## Co5 Pd3 (P-6m2)
DFT (PBE) results
DOS near E$_{F}$ (about ±0.2 eV): 1.083 states/eV per atom
spin polarization near E$_{F}$: -57.42 %
largest local spin magnetic moment μ$_{spin}$: 1.855 μ_B

## Al1 As3 Ga2 (P3m1), biaxial ε$_{∥}$ = -1.6%, (10-10) plane
PBE+D4 results
atomic volume: 22.3 Å^3/atom

## Br4 Cu1 K1 Rb1 (I-4m2)
DFT (r2SCAN) results
largest local spin magnetic moment μ$_{spin}$: 0.491 μ_B

## Hf3 Nb1 O8 (Pmm2), [001] axis strained by -2.25%, remaining dimensions unchanged
PET-OMAD-S (machine-learned potential) results
strain-induced change in total energy: 5.871 meV atom⁻¹
σ (uniaxial, tension positive): -8.222 GPa

## Ba2 O6 Sn1 Ti1 (P4/mmm)
DFT (r2SCAN) results
atomic volume: 13.5 Å^3/atom

## Pd (Fm-3m)
DFT (PBE) results
atomic volume: 15.3 Å^3/atom
measured: volume 14.71 Å³/atom (diffraction)

## ordered In$_{0.5}$Al$_{0.5}$P$_{0.5}$As$_{0.5}$ (Pmm2)
DFT (PBEsol) results
theoretical E$_{g}$ (direct): 0.831 eV

## Ge1 Sb2 Se4, two-dimensional (2D) nanosheet
r²SCAN+rVV10 results
remark: doubtful
electron affinity: 4.72 eV

## C2 Hf1 Ta1 (P4/mmm)
DFT (PBEsol) results
Debye temperature from elastic constants: 587.5 K

## Bi2 Ca1 Mg2 (P-3m1)
WC results
atomic volume: 29.9 Å^3/atom
measured: volume 29.76 Å³/atom (diffraction)

## TiMoAlC (P-3m1), at 2 GPa
DFT (PBEsol) results
lowest zone-center optical phonon frequency (negative if imaginary): 96.55 cm⁻¹

## Ge1 Mn1 S2 (C2/m)
LDA+U results
net magnetic moment μ: 0.00 μB per atom